Calculated properties

1. scheelite-type barium molybdate(114) slab in I4$_1$/a: r2SCAN meta-GGA surface energy σ 0.5 J/m2
2. CaIn in I4/mmm: r2SCAN meta-GGA calculated electronic band gap 0.0 eV
3. tetragonal Al$_2$CO (aluminum monoxycarbide) in I-42d: r2SCAN meta-GGA calculated lowest direct bandgap 2.76 eV
4. 3R-silver ferrite: HSE06 hybrid DFT calculated lowest direct bandgap 2.42 eV, calculated E$_g$ (with SOC) 2.37 eV [experiment: optical gap = 1.82 eV (3-layer polytype, powder, diffuse reflectance)]